| Crystal | Space group | experimental value | Functional | Remark | Formation energy from the elements [eV per atom] |
|---|---|---|---|---|---|
| monoclinic ordered SnS0.25Se0.75 | Pm, no. 6 | - | DFT-LDA | doubtful: it includes the strain energy of another functional's geometry | -0.44 |
| monoclinic Al2Si2O7 | C2/c, no. 15 | Al2Si2O7 (metakaolinite): formation enthalpy = -792.7 kcal/mol (298 K) | DFT (PBEsol) | - | -2.99 |
| cubic HfW | Pm-3m, no. 221 | - | r2SCAN meta-GGA | - | 0.22 |
| VNbC2 | P-6 | - | PET-OMat-S (machine-learned potential) | - | -0.02 |
| hexagonal CaCdSn | P-62m, no. 189 | - | DFT (PBEsol) | - | -0.55 |
| trigonal Cd5HgSe6 | P3m1, no. 156 | - | DFT (PBEsol) | - | -0.50 |
| MoFeCo3Cu3 | P-4m2 | - | MACE-MPA-0 (machine-learned potential) | - | 0.16 |
| ZnS | P63/mmc | ZnS (sphalerite, F-43m): formation enthalpy = -206 kJ/mol (298 K) | MS2 | doubtful: it includes the strain energy of another functional's geometry | -0.46 |
| trigonal Sc2Ge2Te5 | P-3m1, no. 164 | - | vdW-DF-C09 | doubtful: it includes the strain energy of another functional's geometry | -0.73 |
| monoclinic LN | C2/m, no. 12 | LiNbO3 (rhombohedral, R3c): formation enthalpy = -1342 kJ/mol (powder, 298 K, oxide melt solution calorimetry with thermochemical cycle) | r2SCAN meta-GGA | - | -2.74 |
| cubic perovskite ScLaO3 | Pm-3m | - | DFT (PBEsol) | - | -3.44 |
| trigonal NbWS3Se | P3m1, no. 156 | - | DFT-LDA | doubtful: it includes the strain energy of another functional's geometry | -1.02 |
| trigonal InCuSnBi | P3m1, no. 156 | - | PET-OMat-S (machine-learned potential) | - | 0.09 |
| Pb2SSe | R-3m | - | DFT-LDA | - | -0.56 |
| trigonal Cu2ScAlO4 | P-3m1, no. 164 | - | r2SCAN meta-GGA | - | -2.37 |
| cubic ScBiO3 | Pm-3m, no. 221 | - | MACE-MPA-0 (machine-learned potential) | - | -2.19 |
| Ag2Co3 | R-3m | - | DFT (PBEsol) | - | 0.26 |
| hexagonal EuNiPdAl9 | P-6m2, no. 187 | - | DFT (PBEsol) | - | -0.38 |
| rhombohedral FeZrO3 | R-3, no. 148 | - | PBE+U | - | -2.89 |
| rhombohedral NbCr | R-3m, no. 166 | - | revPBE | doubtful: it includes the strain energy of another functional's geometry | 0.43 |
| hexagonal yttrium mononitride | P6_3/mmc, no. 194 | YN (cubic, Fm-3m): formation enthalpy = -299.2 kJ/mol (298 K) | PET-MAD-S 1.6 (machine-learned potential) | - | -1.91 |
| Ta2NbCo9 | R3m | - | PW91 | doubtful: it includes the strain energy of another functional's geometry | -0.22 |
| tetragonal AuNiCu4Ga4 | P4mm, no. 99 | - | SevenNet-0 (machine-learned potential) | - | -0.06 |
| Pb4C3Ge | P3m1 | - | rev-vdW-DF2 | - | 1.25 |
| rhombohedral InBPSb | R3m, no. 160 | - | DFT (PBE) | - | 0.11 |
| monoclinic ScGaAl4N6 | Cm, no. 8 | - | DFT (PBE) | - | -1.25 |
| orthorhombic ordered Hf0.25Zr0.25Ti0.5O2 | Pmmm, no. 47 | - | DFT (PBE) | - | -3.16 |
| SnSi4C5 | I-4m2 | - | DFT (PBE) | - | 0.01 |
| tetragonal IrNiSi2 | P4mm, no. 99 | - | DFT (PBE) | doubtful: it includes the strain energy of another functional's geometry | -0.47 |
| tetragonal CSi9 | I-4, no. 82 | - | DFT (PBE) | - | 0.06 |
| orthorhombic Tl4AgAlH8 | Cmmm, no. 65 | - | DFT-LDA | - | 0.27 |
| tetragonal WGeSi | I4mm, no. 107 | - | r2SCAN meta-GGA | - | -0.06 |